DFT results

HfNbPtS<sub>6</sub> [#156], -1.5% biaxial strain in the (0001) plane / r2SCAN+D3(BJ) / D(E) averaged from about 0.2 eV below to about 0.2 eV above E<sub>F</sub> 0.251 states/eV per atom / elastic strain energy 5.993 meV atom⁻¹ / average in-plane stress (σ<sub>xx</sub> + σ<sub>yy</sub>)/2 (tensile > 0) -3.152 GPa
PtP2O2 [R-3m] / vdW-DF-cx / D(E) averaged from about 0.2 eV below to about 0.2 eV above E<sub>F</sub> 0.244 states/eV per atom
Na<sub>2</sub>MgSnS<sub>4</sub> [#121] / r2SCAN meta-GGA / average electron effective mass 0.35 m₀
NiMo<sub>7</sub> [#123], on the lattice of TiMo7 / r2SCAN meta-GGA / theoretical band gap 0.00 eV
PtNiSi [#129] / HSE06 hybrid DFT / theoretical band gap 0.00 eV [experiment: PtNiSi (P-62m): band gap 0 eV (metallic, no gap)]
Nb<sub>3</sub>TiSi<sub>2</sub>Sn<sub>2</sub> [#164], P-3m1 order with 5% unlike pairs / r2SCAN meta-GGA / formation energy -0.29 eV atom⁻¹
Co3Pd5 [P2/m] / vdW-DF2 (remark: not the ground state) / magnetic moment 0.00 Bohr magnetons per atom
SPF3 [Pnma] / GLLB-SC / direction-averaged hole mass m<sub>h</sub> (harmonic mean) 1.818 m₀
AgAl<sub>4</sub> [#166], -2.4% uniaxial strain along [1-100] / PET-OMat-S (machine-learned potential) / elastic strain energy 2.046 meV atom⁻¹ / uniaxial stress (tension positive) -1.665 GPa
C<sub>2</sub>H<sub>2</sub>Cl<sub>4</sub> [#14] / SevenNet-l3i5+D3(BJ) (machine-learned potential) / cell volume per atom 17.8 A^3/atom
dipotassium hexafluorozirconate [#189] / TPSSh / theoretical direct gap E<sub>g</sub>,dir 8.156 eV
La<sub>2</sub>CuSn<sub>6</sub> [#38] / PET-OMAD-S (machine-learned potential) / cell volume per atom 26.2 A^3/atom
CFN [#59] / HLE17 / average electron effective mass 0.88 m₀
ZnMoF<sub>6</sub> [#148] / MACE-MPA-0 (machine-learned potential) / cell volume per atom 15.3 A^3/atom
NiIr2Cu3 [Pmmm] / r2SCAN meta-GGA (remark: without LO-TO splitting) / ω<sub>max</sub>(Γ) 242 cm-1
C<sub>5</sub>H<sub>5</sub>BrClN [#29], at 2 GPa / rVV10 / direction-averaged hole mass m<sub>h</sub> (harmonic mean) 2.908 m₀